{"formula": "KMgCuS2", "sg": "P2/c", "case": "P = 1.5 GPa", "xc": "DFT (r2SCAN)", "lattice constant a [Å]": 7.110, "lattice constant b [Å]": 5.384, "lattice constant c [Å]": 6.168, "density [g/cm³]": 2.856, "mean distance to the nearest neighbour [Å]": 2.418, "shortest distance from Mg to its first shell of neighbours [Å]": 2.456}
{"formula": "Zr2PdNiZn2In2", "sg": "P-4m2", "xc": "DFT (r2SCAN)", "lattice constant a [Å]": 4.576, "lattice constant c [Å]": 6.533, "density [g/cm³]": 8.594, "mean distance to the nearest neighbour [Å]": 2.792}
{"formula": "AgNi2VS4", "sg": "P-42m", "case": "+2.4% strain applied along the [110] axis", "xc": "DFT (r2SCAN)", "lattice constant a [Å]": 5.355, "lattice constant c [Å]": 5.802, "density [g/cm³]": 4.039, "mean distance to the nearest neighbour [Å]": 2.254, "shortest distance from Ni to its first shell of neighbours [Å]": 2.225, "longest distance from Ni to its first shell of neighbours [Å]": 2.231}
{"formula": "SiO2", "sg": "P21", "case": "P = 4 GPa", "expt.": "SiO2 (hexagonal) at ambient pressure: density = 2650 kg/m³ (298 K)", "xc": "DFT-PBEsol", "lattice constant a [Å]": 4.615, "lattice constant b [Å]": 7.846, "lattice constant c [Å]": 4.878, "density [g/cm³]": 2.563, "mean distance to the nearest neighbour [Å]": 1.609, "shortest distance from Si to its first shell of neighbours [Å]": 1.601}
{"formula": "NaLiS", "sg": "P4/nmm", "expt.": "a = 4.026, c = 6.495 Å (anti-PbFCl)", "xc": "hybrid DFT (HSE06)", "lattice constant a [Å]": 4.016, "lattice constant c [Å]": 6.493, "density [g/cm³]": 1.966, "mean distance to the nearest neighbour [Å]": 2.571}
{"formula": "Al3NAs2", "sg": "I-4m2", "case": "P = 16 GPa", "xc": "DFT (r2SCAN)", "lattice constant a [Å]": 3.632, "lattice constant c [Å]": 14.16, "density [g/cm³]": 4.354, "mean distance to the nearest neighbour [Å]": 2.120, "shortest distance from N to its first shell of neighbours [Å]": 1.938, "longest distance from N to its first shell of neighbours [Å]": 1.938}
{"formula": "RbKS5", "sg": "Cm", "case": "at 4.5 GPa", "xc": "DFT (r2SCAN)", "lattice constant a [Å]": 8.009, "lattice constant b [Å]": 8.470, "lattice constant c [Å]": 6.110, "density [g/cm³]": 2.809, "mean distance to the nearest neighbour [Å]": 2.338, "shortest distance from Rb to its first shell of neighbours [Å]": 3.142}
{"formula": "Li2InGaTe4", "sg": "I-4", "xc": "DFT (r2SCAN)", "lattice constant a [Å]": 6.432, "lattice constant c [Å]": 12.27, "density [g/cm³]": 4.639, "mean distance to the nearest neighbour [Å]": 2.688}
{"formula": "CaAuSb", "sg": "Amm2", "xc": "DFT (r2SCAN)", "lattice constant a [Å]": 4.303, "lattice constant b [Å]": 4.598, "lattice constant c [Å]": 7.956, "density [g/cm³]": 7.570, "mean distance to the nearest neighbour [Å]": 2.906, "mean distance from Ca to its 12 nearest neighbours [Å]": 3.416}
{"formula": "ordered SrS0.5Se0.5", "sg": "P4/mmm", "case": "ε_biax = -2.25% in the (110) plane", "xc": "DFT (r2SCAN)", "lattice constant a [Å]": 4.327, "lattice constant c [Å]": 6.028, "density [g/cm³]": 4.215, "mean distance to the nearest neighbour [Å]": 3.014, "shortest distance from S to its first shell of neighbours [Å]": 3.014, "longest distance from S to its first shell of neighbours [Å]": 3.105}
{"formula": "Ba2RhNbO6", "sg": "Fm-3m", "xc": "DFT (r2SCAN)", "lattice constant a [Å]": 8.098, "density [g/cm³]": 7.085, "mean distance to the nearest neighbour [Å]": 2.173}
{"formula": "Sr2ZrMnO6", "sg": "Fm-3m", "expt.": "a = 7.84 Å (polycrystal, X-ray diffraction)", "xc": "hybrid DFT (HSE06)", "remark": "not the ground state", "lattice constant a [Å]": 7.891, "density [g/cm³]": 5.642, "mean distance to the nearest neighbour [Å]": 2.085}
{"formula": "TaS2", "sg": "R-3m", "case": "-1.6% strain applied along the [1-100] axis", "expt.": "unstrained TaS2 (hexagonal, P63/mmc): density = 6.86 g/cm³", "xc": "r2SCAN+D3(BJ)", "lattice constant a [Å]": 3.325, "lattice constant c [Å]": 18.17, "density [g/cm³]": 6.948, "mean distance to the nearest neighbour [Å]": 2.455, "shortest distance from S to its first shell of neighbours [Å]": 2.455, "longest distance from S to its first shell of neighbours [Å]": 2.463}
{"formula": "AlBiS2", "sg": "P2/c", "xc": "DFT (r2SCAN)", "lattice constant a [Å]": 8.439, "lattice constant b [Å]": 3.528, "lattice constant c [Å]": 6.092, "density [g/cm³]": 5.660, "mean distance to the nearest neighbour [Å]": 2.505, "β of the conventional cell [°]": 103.9}
{"formula": "BaMgAu", "sg": "P4/nmm", "xc": "DFT (r2SCAN)", "lattice constant a [Å]": 4.484, "lattice constant c [Å]": 9.116, "density [g/cm³]": 6.496, "mean distance to the nearest neighbour [Å]": 3.014}
{"formula": "AcZn2PN4", "sg": "I-42m", "xc": "DFT (r2SCAN)", "lattice constant a [Å]": 5.306, "lattice constant c [Å]": 7.093, "density [g/cm³]": 7.398, "mean distance to the nearest neighbour [Å]": 1.890, "mean distance from N to its nearest neighbour [Å]": 1.664}
{"formula": "YAu2Si2", "sg": "I4/mmm", "expt.": "a = 4.23, c = 10.18 Å (ThCr2Si2 type, X-ray powder diffraction)", "xc": "DFT (r2SCAN)", "lattice constant a [Å]": 4.245, "lattice constant c [Å]": 10.19, "density [g/cm³]": 9.746, "mean distance to the nearest neighbour [Å]": 2.576, "shortest distance from Y to its first shell of neighbours [Å]": 3.212, "longest distance from Y to its first shell of neighbours [Å]": 3.317}
{"formula": "InSbS", "sg": "C2/m", "xc": "r2SCAN+D3(BJ)", "lattice constant a [Å]": 12.24, "lattice constant b [Å]": 3.985, "lattice constant c [Å]": 7.890, "density [g/cm³]": 5.029, "mean distance to the nearest neighbour [Å]": 2.624, "mean distance from Sb to its 3 nearest neighbours [Å]": 2.837}
{"formula": "HfZr2TiN4", "sg": "P-6m2", "xc": "DFT (r2SCAN)", "lattice constant a [Å]": 3.118, "lattice constant c [Å]": 10.77, "density [g/cm³]": 8.518, "mean distance to the nearest neighbour [Å]": 2.233}
{"formula": "NaYOsH6", "sg": "F-43m", "xc": "DFT (r2SCAN)", "lattice constant a [Å]": 7.029, "density [g/cm³]": 5.895, "mean distance to the nearest neighbour [Å]": 1.880, "shortest distance from Os to its first shell of neighbours [Å]": 1.707, "longest distance from Os to its first shell of neighbours [Å]": 1.707}
{"formula": "BaO", "sg": "P63mc", "expt.": "BaO (Fm-3m): density = 5.992 g/cm³", "xc": "DFT (r2SCAN)", "lattice constant a [Å]": 4.469, "lattice constant c [Å]": 11.29, "density [g/cm³]": 5.218, "mean distance to the nearest neighbour [Å]": 2.562}
{"formula": "KHCl2", "sg": "I4/mcm", "xc": "DFT (r2SCAN)", "lattice constant a [Å]": 6.919, "lattice constant c [Å]": 7.838, "density [g/cm³]": 1.965, "mean distance to the nearest neighbour [Å]": 1.981, "mean distance from K to its 8 nearest neighbours [Å]": 3.258}
{"formula": "Co2Al2Si", "sg": "P-3m1", "case": "+2% strain applied along the [0001] axis", "xc": "DFT (r2SCAN)", "lattice constant a [Å]": 3.845, "lattice constant c [Å]": 5.004, "density [g/cm³]": 5.181, "mean distance to the nearest neighbour [Å]": 2.380, "shortest distance from Al to its first shell of neighbours [Å]": 2.464, "longest distance from Al to its first shell of neighbours [Å]": 2.842}
{"formula": "HfTaNi4Si4", "sg": "Cmmm", "case": "P = 10 GPa", "xc": "DFT (r2SCAN)", "lattice constant a [Å]": 5.061, "lattice constant b [Å]": 9.692, "lattice constant c [Å]": 5.057, "density [g/cm³]": 9.459, "mean distance to the nearest neighbour [Å]": 2.320, "shortest distance from Ta to its first shell of neighbours [Å]": 2.769}
{"formula": "HfZrSi2O8", "sg": "I-4", "case": "-2.4% biaxial strain in the (001) plane", "xc": "DFT (r2SCAN)", "lattice constant a [Å]": 4.616, "lattice constant c [Å]": 10.74, "density [g/cm³]": 6.585, "mean distance to the nearest neighbour [Å]": 1.711, "shortest distance from Zr to its first shell of neighbours [Å]": 2.101, "longest distance from Zr to its first shell of neighbours [Å]": 2.290}
{"formula": "rutile SnO2", "expt.": "a = 4.74 Å, density = 7 g/cm³ (288 to 298 K)", "xc": "DFT-PBEsol", "lattice constant a [Å]": 4.773, "lattice constant c [Å]": 3.217, "density [g/cm³]": 6.830, "mean distance to the nearest neighbour [Å]": 2.067, "shortest distance from Sn to its first shell of neighbours [Å]": 2.067, "longest distance from Sn to its first shell of neighbours [Å]": 2.073}
{"formula": "ScZn2SbO6", "sg": "R3", "case": "+3.6% strain applied along the [0001] axis", "xc": "DFT (r2SCAN)", "lattice constant a [Å]": 5.184, "lattice constant c [Å]": 14.54, "density [g/cm³]": 5.790, "mean distance to the nearest neighbour [Å]": 1.997, "shortest distance from Sc to its first shell of neighbours [Å]": 2.071, "longest distance from Sc to its first shell of neighbours [Å]": 2.183}
{"formula": "ordered Ge0.5Si0.5O2", "sg": "Cmmm", "case": "ε_biax = -0.8% in the (010) plane", "xc": "DFT (r2SCAN)", "lattice constant a [Å]": 5.999, "lattice constant b [Å]": 6.126, "lattice constant c [Å]": 2.753, "density [g/cm³]": 5.406, "mean distance to the nearest neighbour [Å]": 1.792, "shortest distance from Si to its first shell of neighbours [Å]": 1.777}
{"formula": "Zr2ZnN", "sg": "C2/m", "xc": "DFT (r2SCAN)", "lattice constant a [Å]": 5.675, "lattice constant b [Å]": 3.277, "lattice constant c [Å]": 7.166, "density [g/cm³]": 6.763, "mean distance to the nearest neighbour [Å]": 2.428, "mean distance from Zr to its 3 nearest neighbours [Å]": 2.270}
{"formula": "rock-salt InN", "sg": "Fm-3m", "case": "-0.5% uniaxial strain along [111]", "expt.": "unstrained InN (P63mc): density = 6.81 g/cm³ (298 K)", "xc": "hybrid DFT (HSE06)", "lattice constant a [Å]": 4.634, "density [g/cm³]": 8.599, "mean distance to the nearest neighbour [Å]": 2.317, "shortest distance from N to its first shell of neighbours [Å]": 2.317, "longest distance from N to its first shell of neighbours [Å]": 2.317, "mean transverse strain [%]": 0.105}
{"formula": "Li2TaBiO6", "sg": "R3", "case": "ε_biax = +1.5% in the (0001) plane", "xc": "DFT (r2SCAN)", "lattice constant a [Å]": 5.290, "lattice constant c [Å]": 13.87, "density [g/cm³]": 7.406, "mean distance to the nearest neighbour [Å]": 1.991, "shortest distance from Ta to its first shell of neighbours [Å]": 1.945, "longest distance from Ta to its first shell of neighbours [Å]": 2.039}
{"formula": "stannite Cu2HgSiTe4", "sg": "I-42m", "case": "ε_biax = +1% in the (110) plane", "expt.": "unstrained Cu2HgSiTe4 (stannite, I-42m): a = 6.092, c = 11.831 Å (300 K); unstrained Cu2HgSiTe4 (tetragonal, I-42m): density = 6.5416 g/cm³ (calculated from X-ray cell)", "xc": "DFT (r2SCAN)", "lattice constant a [Å]": 6.160, "lattice constant c [Å]": 11.96, "density [g/cm³]": 6.339, "mean distance to the nearest neighbour [Å]": 2.604, "shortest distance from Hg to its first shell of neighbours [Å]": 2.853, "longest distance from Hg to its first shell of neighbours [Å]": 2.868}